* Cr2TeO6, (001) film, about 9 Å thick, with S for the outermost O: r2SCAN meta-GGA maximum site-projected spin moment 2.865 μ_B
* hexagonal Si2Ta: AM05 N(E) within ~0.4 eV of EF 0.310 states/eV per atom
* cubic Ti4Ni2O (titanium nickel oxide) (Fd-3m): HSE06 hybrid DFT (remark: doubtful: it includes the strain energy of another functional's geometry) heat of formation -1.13 eV per atom
* tetragonal MgSc4Zr intermetallic (P4/mmm): PET-MAD-S 1.6 (machine-learned potential) volume per atom 24.4 A^3/atom
* HfSnGeSiO8 (Imm2): SevenNet-l3i5 (machine-learned potential) volume per atom 10.8 A^3/atom
* TaWGeSi3 (P4mm), Nb substituting for W, 1 in 4: HSE06 hybrid DFT N(E) within ~0.4 eV of EF 0.205 states/eV per atom
* rhombohedral KRuS3 (potassium ruthenium sulfide) (R-3m): PET-OMat-S (machine-learned potential) bulk modulus 24 GPa
* Sc4Pd2CuIn (R-3m), neutral In-on-Pd antisite, 32-atom cell, from the pure elements: PET-OMat-S (machine-learned potential) defect formation energy 0.87 eV
* tetragonal ordered BaZr0.5Ti0.5O3 (P4mm), substitutional bismuth impurity at the zirconium site, 1 in 4: r2SCAN+D3(BJ) (remark: doubtful) calculated maximum bandgap in the neighbourhood of the Fermi energy 1.123 eV [observed: undoped BaZr0.5Ti0.5O3 (alloy, Pm-3m): band gap 3.3 eV (diffuse reflectance)]
* Bi2Sn3As6 (Cm): MS-PBEl N(E) within ~0.4 eV of EF 0.293 states/eV per atom
* monoclinic Li3TaO4 (lithium tantalum oxide) (P2/c), substitutional magnesium impurity at the lithium site (site 3 of 3), 1 in 12: DFT (PBEsol) (remark: doubtful: the moment doesn't fit the electron count, so bands are partly filled on this k-mesh) cell spin magnetic moment 0.890 μ_B, maximum site-projected spin moment 0.173 μ_B
* monoclinic Sc4O (scandium oxide) (C2/c), substitutional lutetium impurity at the scandium site (14-fold site), 1 in 24: optB88-vdW N(E) within ~0.4 eV of EF 1.406 states/eV per atom